First-principles data

Compound & Symmetry & System & experiment & Method & Remark & Result \\
\hline
NbFeP & F-43m & on the lattice of NbFeAs & - & DD-RSH-CAM & - & net moment 0.0 μB per atom \\
HfS2Se3TeV2 & Cm, monoclinic & - & - & optPBE-vdW & - & computed band gap 0.0 eV \\
C2MoN2Nb3 & Pmm2, orthorhombic & - & - & PET-OMat-S (machine-learned potential) & - & lowest optical phonon at the zone centre (negative if imaginary) -41.32 cm⁻¹ \\
Na2Al2OSe3 & C2 & - & - & HSE06 & - & computed band gap 3.2 eV \\
hexagonal yttrium disilicide & - & - & volume 17.53 Å³/atom (diffraction) & r²SCAN & - & volume 19 Å³ per atom \\
Ag2F6Pt & R-3, rhombohedral & sheared by +2.25% between the [1-100] and [0001] axes & - & WC & - & energy relative to the unstrained cell 0.177 meV/atom; shear stress 0.155 GPa \\
SnTe2 & Fdd2 & on the lattice of GeTe2 & - & HSE06 & - & computed smallest direct gap 1.013 eV \\
CrMn2Ta2Ti & C2/m, monoclinic & - & - & PET-OMat-S (machine-learned potential) & - & shear modulus (Hill average) 71.44 GPa; Young's modulus (Hill average) 192.6 GPa; Poisson's ratio (Hill average) 0.348; longitudinal speed of sound in a polycrystal 5.253 km/s; transverse speed of sound in a polycrystal 2.536 km/s; elastic Debye temperature 350.1 K \\
CoIn2NiSb2 & R3m, rhombohedral & (10-10)-plane biaxial strain: +1% & - & r²SCAN & - & lowest optical phonon at the zone centre (negative if imaginary) 75.55 cm⁻¹ \\
Au3Cu5 & Cmmm, orthorhombic & at 3 GPa & - & BEEF-vdW & - & volume 14 Å³ per atom \\
BaMgSr2 & Fm-3m, cubic & - & - & PBEsol & - & shear modulus (Hill average) 9.65 GPa; Young's modulus (Hill average) 23.62 GPa; elastic constant C11 20.68 GPa; elastic constant C12 11.05 GPa; elastic constant C44 15.31 GPa; Drude plasma energy (mean over directions) 2.344 eV \\
AsIn4PSb2 & Cm, monoclinic & - & - & r²SCAN & doubtful: the gap is so narrow that the bands may be crossed or inverted & computed band gap 0.0 eV \\